Calculated properties

Formula & Symmetry & Case & Theory & Remark & Result & experiment \\
\hline
SnTaZrTe$_{6}$ & P3m1, trigonal & - & r2SCAN+D3(BJ) & without LO-TO splitting & highest zone-center phonon 227 cm⁻¹ & - \\
SnNiAu & P4/nmm, tetragonal & - & DFT (PBEsol) & - & lowest optical phonon at the zone centre (negative if imaginary) 58.60 cm⁻¹; resistivity from phonons at 300 K (in the basal plane) 15.28 μΩ cm; resistivity from phonons at 300 K (along c) 15.23 μΩ cm; electron-phonon coupling constant λ 0.407; electrons' mean free path at 300 K 6.640 nm & - \\
Pb$_{2}$Na$_{2}$S$_{3}$ & C2/m, monoclinic & - & HSE12 & - & calculated band gap 2.12 eV & - \\
Mg2AlSn & I4/mmm & - & HSE06 hybrid DFT & without LO-TO splitting & highest zone-center phonon 242 cm⁻¹ & - \\
Ti & P6/mmm & - & SG4 & - & volume 16.5 Å³ per atom & Ti (P63/mmc): volume 17.66 Å³/atom (diffraction) \\
CdHf$_{2}$C & R3m, rhombohedral & - & r2SCAN meta-GGA & - & density 11.36 g/cm³; mean distance to the nearest neighbour 2.483 Å; lattice constant a 3.275 Å; lattice constant c 22.72 Å; mean distance from the Cd site to its 13 nearest neighbours 3.270 Å & - \\
A-lanthanum(III) oxide & - & +5.4% shear strain between [1-100] and [0001] & PET-MAD-S 1.6 (machine-learned potential) & - & energy relative to the unstrained cell 7.939 meV/atom; shear stress 2.958 GPa & - \\
BeCd2Zn3Te6 & P3m1 & - & GLLB-SC & - & calculated band gap 1.53 eV & - \\
half-Heusler ScAuSn & F-43m & at 1.5 GPa & DFT (PBEsol) & - & lattice constant a 6.384 Å; density 9.205 g/cm³; mean distance to the nearest neighbour 2.764 Å; shortest distance from Au to its first shell of neighbours 2.764 Å; longest distance from Au to its first shell of neighbours 2.764 Å; change in volume -1.388 % & ScAuSn (MgAgAs type, F-43m) at ambient pressure: a = 6.422 Å (X-ray powder diffraction) \\
Ga$_{5}$PtSc$_{3}$ & P$\bar{6}$2m, hexagonal & - & DFT-LDA & - & volume 16.6 Å³ per atom & - \\
AuCsO$_{2}$ & C2/m, monoclinic & - & r2SCAN meta-GGA & doubtful: two programs disagree under PBEsol & extinction coefficient at 193 nm 0.936 & - \\
AlRh$_{2}$Cd & Fm$\bar{3}$m, cubic & - & HISS & - & bulk modulus 193 GPa & - \\
Pb$_{2}$Cd$_{2}$SeTe$_{3}$ & R3m, rhombohedral & - & r2SCAN meta-GGA & without LO-TO splitting & highest zone-center phonon 169 cm⁻¹ & - \\
Al$_{4}$InP$_{3}$As$_{2}$ & R3m, rhombohedral & - & PBEsol+D3(BJ) & doubtful: it includes the strain energy of another functional's geometry & formation energy -0.37 eV per atom & - \\
Zr4Ti4SiGe3 & I4mm & - & r2SCAN meta-GGA & - & lattice constant a 5.408 Å; lattice constant c 14.78 Å; density 6.166 g/cm³; mean distance to the nearest neighbour 2.728 Å & - \\
NiIrZrZn & F$\bar{4}$3m, cubic & - & DFT (PBEsol) & - & lowest optical phonon at the zone centre (negative if imaginary) 135.2 cm⁻¹ & - \\
Cd$_{2}$Si$_{2}$AsSb$_{3}$ & C2, monoclinic & - & r2SCAN meta-GGA & - & electron effective mass 0.05 electron masses & - \\
TiS$_{2}$ (titanium(IV) sulfide) & R$\bar{3}$m, rhombohedral & - & r2SCAN+D3(BJ) & doubtful: the gap is so narrow that the bands may be crossed or inverted & calculated smallest direct gap 0.590 eV & - \\
NaKC$_{2}$N$_{2}$ & Pmc2$_{1}$, orthorhombic & - & MGGAC & - & calculated band gap 6.86 eV & - \\
vacancy-ordered double perovskite rubidium hexachlorozirconate & Fm$\bar{3}$m, cubic & - & HSE06+BSE & - & binding energy of the lowest direct exciton 2.133 eV; energy of the lowest bright exciton 3.334 eV; refractive index at 589 nm with excitons 1.853 & - \\
Ag$_{2}$TiSb & P4/mmm, tetragonal & - & HSE06 hybrid DFT & - & density of states within about 0.2 eV of the Fermi level 0.434 states/eV per atom; mean Fermi velocity 5.016 10⁵ m/s; shear modulus (Hill average) 40.75 GPa; Young's modulus (Hill average) 108.0 GPa; elastic constant C11 159.4 GPa; elastic constant C12 111.8 GPa & - \\
CsSbSTe & R3m, rhombohedral & - & r2SCAN meta-GGA & - & density 5.012 g/cm³; mean distance to the nearest neighbour 3.055 Å; lattice constant a 4.314 Å; lattice constant c 25.55 Å; mean distance from the Sb site to its 6 nearest neighbours 2.960 Å & - \\
CuHg$_{7}$ & Fmmm, orthorhombic & - & PET-OMAD-S (machine-learned potential) & without LO-TO splitting & highest zone-center phonon 149 cm⁻¹ & - \\
ScZr2N & Cmmm & - & r2SCAN meta-GGA & - & phonon-limited resistivity at 300 K 27.7 μΩ cm & - \\